Calculations on Cu2ZnGeSe2S2 in Pmn21 with DFT (r2SCAN) yield a density of 5.03 g/cm³, an energy above competing phases of 7 meV/atom and a cohesive energy of 3.51 eV/atom. Calculations on cubic LaAlO3 in Pm-3m with DFT (r2SCAN) yield a depth of the self-trapped hole's level of 1.17 eV and a hole self-trapping energy of 0.317 eV. With DFT (r2SCAN), we obtain for Ba₃CaIr₂O₉ in P-3m1 a volume of 14.0 Å³/atom. Calculations on Ba3IrO5 in Immm with hybrid DFT (HSE06) yield a theoretical band gap of 1.32 eV. Calculations on Zn₈Ge₈Sb₁₅O in C2 with HSEsol yield a net moment of 0.00 μB/atom. Calculations on the (10-1) surface of Sc3TeS in P21/m with DFT (r2SCAN) yield a work function of 3.27 eV. Calculations on a (001) slab of FePt₄ in I4/m (sites: 1) with RPA, on RPBE's structures yield an adsorption energy of C in the RPA of 0.95 eV, an adsorption energy of O in the RPA of 1.02 eV and an adsorption energy of C less that of O in the RPA of -0.07 eV. With DFT (r2SCAN), we obtain for NbMoC in Fdd2 a density of 8.46 g/cm³, an energy above competing phases of 85 meV/atom, a cohesive energy of 6.92 eV/atom and a states at Fermi level of 0.46 per eV per atom. Calculations on a (001) slab of La₉Al₃N₂ in P4/mmm with the study of a molecule's splitting in DFT (r²SCAN, on a path from the gas that only a learned potential relaxed) (remark: on the La side of (001)) yield a barrier to splitting gaseous H2 in r2SCAN of 0 eV. With a hybrid's calculation of manganese's light (HSE06 ΔSCF on r²SCAN+U's structure, scaled to measurement), we obtain for BaZn2O3 in Immm an energy of Mn²⁺'s emission of 1.635 eV. Calculations on NdScO₃ in Pnma with hybrid DFT (HSE06) (remark: 4f levels left out) yield a theoretical least direct gap of 6.15 eV. Experiment gives NdScO3 (Pnma) a band gap of 5.52 eV (film, ellipsometry). With r²SCAN+U, scaled to measurement, we obtain for Sr4CaO5 in R-3m an energy of Mn²⁺'s emission from r2SCAN+U of 2.06 eV. With DFT (r2SCAN), we obtain for half-Heusler MgPdSb an energy of the cheapest swap of two unlike atoms of 1.73 eV. Calculations on a (001) slab of La₅Sb₄Te in Immm with r²SCAN+rVV10 yield a surface energy of 0.89 J/m2. With r²SCAN+U ΔSCF, scaled to measurement, we obtain for C-type Lu₂Si₂O₇ an estimated energy of Ce³⁺'s lowest 4f-5d absorption of 3.52 eV. Calculations on CuSbS₃ in P2₁/c with hybrid DFT (HSE06) yield a theoretical band gap of 1.60 eV. With hybrid DFT (HSE06), we obtain for Na₂SiTeO₆ in R3 an energy of formation of -1.84 eV/atom. Calculations on Th₃Ge₂ in P4/mbm with DFT (r2SCAN) yield a shear modulus of 47 GPa and a Young's modulus of 120 GPa. With DFT (r2SCAN), we obtain for SrPdIn₄ in Cmcm a volume of 24.7 Å³/atom. Calculations on a (11-2) slab of Gd₅Ru₂O₁₂ in C2/m with DFT (r2SCAN) yield a surface energy of 1.03 J/m2. Calculations on CuMgInTe3 in Cm with hybrid DFT (HSE06) yield a theoretical least direct gap of 1.41 eV and a theoretical band gap with spin-orbit coupling of 1.22 eV. With DFT (r2SCAN), we obtain for ZnSiAsP in Cc a density of 4.12 g/cm³ and an energy above competing phases of 4 meV/atom. With evGW0, we obtain for ZnSnSbP in Cc a theoretical band gap of 0.87 eV. Calculations on Sc₂NiIn₂Sn₄ in Cmmm with r²SCAN+rVV10 yield a bulk modulus of 77 GPa.